DFT results

vdW-DF-C09 run on GaCuAu4(010) surface (#65), 5.4 Å film finished: DOS within ~0.2 eV of E_F = 0.301 states/eV per atom
HSE06 hybrid DFT run on Sn2PtSc6 (#157), antimony incorporated on the tin sublattice (SbSn), 1 in 12 finished: DOS within ~0.4 eV of E_F = 0.790 states/eV per atom
HSE06 hybrid DFT run on InCu4Tb (#216), scandium incorporated on the terbium sublattice (ScTb), 1 in 4 finished: DOS within ~0.4 eV of E_F = 0.165 states/eV per atom, spin polarisation in the vicinity of the Fermi level = -6.24 %, total magnetization of the cell = 18.08 μB, largest single-site spin moment (m_max) = 6.057 μB
MACE-MPA-0 (machine-learned potential) run on Ni2VTiSiGe3 (#12) (remark: doubtful: the cell and its end members may not have kept one structure) finished: ΔH_mix relative to TiVNi2Si4 (I4/mmm) and TiVNi2Ge4 (I4/mmm) = 17.32 meV per atom
r2SCAN+rVV10 run on ZrIn2Se3 (#11), antimony incorporated on the selenium sublattice (SbSe) (3-fold site), 1 in 12 finished: substitutional energy = 1.95 eV
HISS+SOC run on AgScSe2(100) surface (#19), 9.9 Å film finished: computed min. direct gap = 2.235 eV
mBEEF run on TiSnPt2Se8, Al substituting for Pt (site 1 of 2) in a sheet, 1 in 6 finished: workfunction = 6.10 eV
DFT (PBEsol) run on CuAgF3(100) surface (#62), 11.1 Å film finished: surface formation energy = 0.30 J/m2
HSE06 hybrid DFT run on Sn5CdTe6 (#12) finished: computed band gap E_g = 0.00 eV
r2SCAN meta-GGA run on Ba2CaB2S6 (C2/m) (remark: doubtful) finished: harmonic average of the effective mass of holes over crystal directions = 0.730 m0
DFT (PBEsol) run on Sc5As4Se (#71), neutral scandium vacancy defect (VSc) (site 2 of 3), 30-atom cell, from the pure elements finished: E_form = 4.62 eV
HISS run on Ga2NP(110) surface (#26), 9.1 Å film finished: computed band gap E_g = 2.68 eV
WC run on Ni2CoRu(11-20) surface (#187), 7.6 Å film (remark: doubtful: it includes the strain energy of another functional's geometry) finished: surface formation energy = 3.06 J/m2
r2SCAN+rVV10 run on Co4WTi5(110) surface (#123), 4.3 Å film finished: computed band gap E_g = 0.00 eV
HSE06 hybrid DFT run on LaRbS2 (#166), neutral sulfur vacancy defect (VS), 28-atom cell (remark: doubtful: the moment doesn't fit the electron count, so bands are partly filled on this k-mesh) finished: computed largest energy gap near the Fermi level = 2.359 eV, computed ε(lowest unoccupied) − ε(highest occupied) = 0.000 eV, total magnetization of the cell = 0.750 μB, largest single-site spin moment (m_max) = 0.034 μB; vs measured: LaRbS2 (R-3m): band gap 3.84 eV (doped, band edge in photoluminescence excitation)
DFT (PBEsol) run on CrMo2VN4(11-20) surface (#187), 6.9 Å film finished: surface formation energy = 2.96 J/m2